Formula  Space group  System  measured  Theory  Remark  Highest phonon wavenumber at q = 0 (without LO–TO splitting) [1/cm]
orthorhombic Al4IrNi2Pt  Pmm2  -  -  MACE-MPA-0 (machine-learned potential)  without LO-TO splitting  330
tetragonal SSeZn2  I-42d  +0.5% biaxial strain parallel to (110)  -  HSE06  without LO-TO splitting  304
trigonal Cd3S2Se2Zn  P3m1  -  -  r2SCAN  without LO-TO splitting  298
rhombohedral As2Ga3InSb2  R3m  +3% equibiaxial strain in (11-20), other strain components zero  -  PBEsol  without LO-TO splitting  230
trigonal KNaSb2Zn2  P-3m1  -  -  PET-OMat-S (machine-learned potential)  without LO-TO splitting  195
rhombohedral LuOPZn  R-3m  -2.4% [1-100] uniaxial strain, lateral dimensions fixed  -  r2SCAN  without LO-TO splitting  494
hexagonal diamond tin  -  -1.5% biaxial strain parallel to (0001)  Sn (β-Sn, I41/amd): highest zone-centre phonon 126.6 cm⁻¹ (Γ5 mode, zero-pressure value of fit to pressure data, Raman spectroscopy)  GFN1-xTB (tight binding)  without LO-TO splitting  228
cubic Ru2WZn  Fm-3m  at a pressure of 10 GPa  -  vdW-DF3-opt1  without LO-TO splitting  259
trigonal Ge3SeTe2  P3m1  +1.2% biaxial strain parallel to (0001)  -  HSE06  without LO-TO splitting  190
CsCl-type CoTi  -  sheared by +6.75% between the [001] and [110] axes  -  r2SCAN  without LO-TO splitting  265
monoclinic AlGaO8Sb2  P2  +1% equibiaxial strain in (001), other strain components zero  -  r2SCAN  without LO-TO splitting  770
CsKPH  P3m1  -  -  BEEF-vdW  without LO-TO splitting  2139
Nb2TiSiC4  P3m1  +4.5% shear strain between [1-100] and [0001]  -  PET-OMat-S (machine-learned potential)  without LO-TO splitting  697
Sc2Se3  Immm  -0.5% uniaxial strain along [010]  -  r2SCAN  without LO-TO splitting  279
monoclinic Hg2STe2Zn  Cm  -  -  Stillinger-Weber (force field)  without LO-TO splitting  398
trigonal CVW  P31m  -  -  PET-OMAD-S (machine-learned potential)  without LO-TO splitting  720
cubic AlBa2O6Ru  Fm-3m  -  -  PBEsol  not the ground state; doubtful: the differences between the cells may be largely numerical noise or rounding; without LO-TO splitting  722
InGa2Al2P5  I-4m2  -  -  r2SCAN  without LO-TO splitting  455
chalcopyrite zinc germanium arsenide  -  -  highest zone-centre phonon 276 cm⁻¹ (room-temperature micro-Raman)  HSE06  without LO-TO splitting  279
BN  F-43m  +1.2% uniaxial strain along [001]  unstrained BN (zinc blende, F-43m): highest zone-centre phonon 1055 cm⁻¹ (UV Raman)  r2SCAN  without LO-TO splitting  1034
rhombohedral GeOs4Si3  R3  -  -  PET-OMAD-S (machine-learned potential)  without LO-TO splitting  461
rhombohedral Hg3STe3Zn  R3m  -1.2% biaxial strain parallel to (11-20)  -  Stillinger-Weber (force field)  without LO-TO splitting  386
monoclinic Ca3Ga2Sb4  C2/c  -  -  MACE-MPA-0 (machine-learned potential)  without LO-TO splitting  205
tetragonal CoMn3Ni4  P4/mmm  +0.8% uniaxial deformation along [110]  -  MEAM (force field)  not the ground state; without LO-TO splitting  289